Computed values

At the PBE level, a two-dimensional (2D) nanosheet of CoSb2Te4 shows a lattice constant a of 4.108 Å, a mean distance to the nearest neighbour of 2.841 Å and a height between the outermost atoms of 10.44 Å.
According to r2SCAN, ordered CdSe0.2Te0.8 (I4/mmm) (under 3 GPa pressure) has a lattice constant a of 4.179 Å, a lattice constant c of 29.71 Å, a density of 7.372 g/cm³, a mean distance to the nearest neighbour of 2.893 Å, a shortest distance from Se to its first shell of neighbours of 2.789 Å and a longest distance from Se to its first shell of neighbours of 2.955 Å.
In the lab, Si3N4 (P63/m) shows a = 7.608, c = 2.91 Å (β) and a density of 3200 kg/m³, or 3.2 g/cm³ (β). According to PBEsol, beta-trisilicon tetranitride (P6_3/m) has a lattice constant a of 7.621 Å, a lattice constant c of 2.908 Å, a density of 3.185 g/cm³, a mean distance to the nearest neighbour of 1.735 Å and a shortest distance from Si to another atom of 1.732 Å.
At the r2SCAN level, IrPt2PdSi4 (Pm) (+2% biaxial strain in the (001) plane) shows a lattice constant a of 5.634 Å, a lattice constant b of 3.633 Å, a lattice constant c of 5.910 Å, a density of 11.00 g/cm³, a mean distance to the nearest neighbour of 2.417 Å and a shortest distance from Pd to its first shell of neighbours of 2.422 Å.
According to PBE, CuAgAs2S2 (Pmn2_1) ((010) in-plane biaxial strain of -3%) has a lattice constant a of 3.776 Å, a lattice constant b of 12.19 Å, a lattice constant c of 5.534 Å, a density of 5.023 g/cm³, a mean distance to the nearest neighbour of 2.319 Å and a shortest distance from Cu to its first shell of neighbours of 2.296 Å.
In the lab, SiO2 (amorphous, fused quartz) shows a density of 2200 kg/m³ (298 K). At the PBE level, SiO2 (Ima2) shows a lattice constant a of 9.903 Å, a lattice constant b of 8.642 Å, a lattice constant c of 5.162 Å, a density of 1.807 g/cm³, a mean distance to the nearest neighbour of 1.622 Å and a shortest distance from Si to another atom of 1.616 Å.
At the r2SCAN level, ordered Hf0.5Ti0.5Se2 (Cmmm) (uniaxial [100] strain of +1.5%) shows a lattice constant a of 8.966 Å, a lattice constant b of 8.934 Å, a lattice constant c of 3.685 Å, a density of 6.101 g/cm³, a mean distance to the nearest neighbour of 2.559 Å and a shortest distance from Hf to its first shell of neighbours of 2.592 Å.
According to r2SCAN, AlSc3YN5 (Imm2) ((010) in-plane biaxial strain of -1.2%) has a lattice constant a of 3.125 Å, a lattice constant b of 4.626 Å, a lattice constant c of 15.70 Å, a density of 4.694 g/cm³, a mean distance to the nearest neighbour of 2.174 Å and a shortest distance from Y to its first shell of neighbours of 2.314 Å.
At the r2SCAN level, WMo3N4 (P63mc) shows a lattice constant a of 5.727 Å, a lattice constant c of 5.666 Å, a density of 10.89 g/cm³, a mean distance to the nearest neighbour of 2.141 Å, a shortest distance from Mo to its first shell of neighbours of 2.168 Å and a longest distance from Mo to its first shell of neighbours of 2.216 Å.
Experimentally, NiTiGe (Pnma) has a = 6.244, b = 3.747, c = 7.147 Å (powder, experimental cell quoted from ICSD 53862, on the paper's own axes) and a density of 7.11 g/cm³ (NiTiSi type, 293 K, X-ray density, X-ray diffraction). According to PBEsol, NiTiGe (Pnma) has a lattice constant a of 6.171 Å, a lattice constant b of 3.706 Å, a lattice constant c of 7.071 Å, a density of 7.361 g/cm³, a mean distance to the nearest neighbour of 2.423 Å and a shortest distance from Ni to its first shell of neighbours of 2.341 Å.
At the PBEsol level, Mo2NbTi (Imm2) shows a lattice constant a of 3.157 Å, a lattice constant b of 4.418 Å, a lattice constant c of 9.106 Å, a density of 8.700 g/cm³ and a mean distance to the nearest neighbour of 2.692 Å.
At the PBEsol level, B4AsN3 (P-43m) shows a lattice constant a of 3.946 Å, a density of 4.329 g/cm³ and a mean distance to the nearest neighbour of 1.687 Å.
Measurements on LiNbO3 (trigonal 3m, R3c) find a density of 4.64 g/cm³ (single crystal). According to PBEsol, lithium metaniobate (C2/m) has a lattice constant a of 5.022 Å, a lattice constant b of 9.616 Å, a lattice constant c of 5.037 Å, a density of 4.127 g/cm³, a mean distance to the nearest neighbour of 1.969 Å and a β of the conventional cell of 102.0 °.
According to r2SCAN, ordered SrZr0.5Ti0.5O3 (Fm-3m) ((111) in-plane biaxial strain of -1%) has a lattice constant a of 8.026 Å, a density of 5.272 g/cm³, a mean distance to the nearest neighbour of 2.134 Å, a shortest distance from O to its first shell of neighbours of 1.948 Å, a longest distance from O to its first shell of neighbours of 2.065 Å and a strain normal to the (111) plane of 0.793 %.
According to PBE, Cd8Cr4Lu (I4/mmm) has a lattice constant a of 10.02 Å and a lattice constant c of 5.308 Å.
According to PBE, ordered Hf0.2Ti0.8N (I4/m) has a lattice constant a of 6.825 Å, a lattice constant c of 4.329 Å, a density of 7.247 g/cm³, a mean distance to the nearest neighbour of 2.113 Å, a shortest distance from N to its first shell of neighbours of 2.100 Å and a longest distance from N to its first shell of neighbours of 2.189 Å.
According to PBE, Al4PbBaTe8 (P422) has a lattice constant a of 8.476 Å, a lattice constant c of 6.756 Å, a density of 5.040 g/cm³ and a mean distance to the nearest neighbour of 2.785 Å.
According to PBE, GaInPSb (Pmm2) has a lattice constant a of 4.253 Å, a lattice constant b of 4.316 Å, a lattice constant c of 6.124 Å, a density of 4.982 g/cm³, a mean distance to the nearest neighbour of 2.559 Å and a shortest distance from Ga to its first shell of neighbours of 2.485 Å.
At the PBEsol level, ordered NiGe0.25Si0.75 (Pmc2_1) shows a lattice constant a of 3.342 Å, a lattice constant b of 11.18 Å, a lattice constant c of 5.200 Å, a density of 6.695 g/cm³ and a mean distance to the nearest neighbour of 2.281 Å.
At the PBEsol level, MgLa2BiO6 (R-3) (at 8 GPa) shows a lattice constant a of 5.809 Å, a lattice constant c of 13.49 Å, a density of 7.673 g/cm³, a mean distance to the nearest neighbour of 2.098 Å, a shortest distance from La to its first shell of neighbours of 2.318 Å and a longest distance from La to its first shell of neighbours of 2.318 Å.
According to PBE, ordered ZnSe0.5Te0.5 (P3m1) (uniaxial [0001] strain of +2%) has a lattice constant a of 4.194 Å, a lattice constant c of 7.053 Å, a density of 5.213 g/cm³, a mean distance to the nearest neighbour of 2.551 Å, a shortest distance from Se to its first shell of neighbours of 2.511 Å and a longest distance from Se to its first shell of neighbours of 2.551 Å.
At the PBEsol level, Mn3CoFe3 (Cm) ((100) in-plane biaxial strain of -0.5%) (remark: doubtful) shows a lattice constant a of 7.693 Å, a lattice constant b of 3.418 Å, a lattice constant c of 5.367 Å, a density of 9.294 g/cm³, a mean distance to the nearest neighbour of 2.394 Å and a shortest distance from Mn to its first shell of neighbours of 2.385 Å.
According to PBE, Sr2PbSnO6 (C2/m) (+1.5% biaxial strain in the (001) plane) has a lattice constant a of 10.34 Å, a lattice constant b of 5.982 Å, a lattice constant c of 5.922 Å, a density of 6.687 g/cm³, a mean distance to the nearest neighbour of 2.193 Å and a shortest distance from Sn to its first shell of neighbours of 2.102 Å.
According to PBEsol, Sc2YLaO6 (P3m1) has a lattice constant a of 3.599 Å, a lattice constant c of 11.36 Å, a density of 5.390 g/cm³ and a mean distance to the nearest neighbour of 2.201 Å.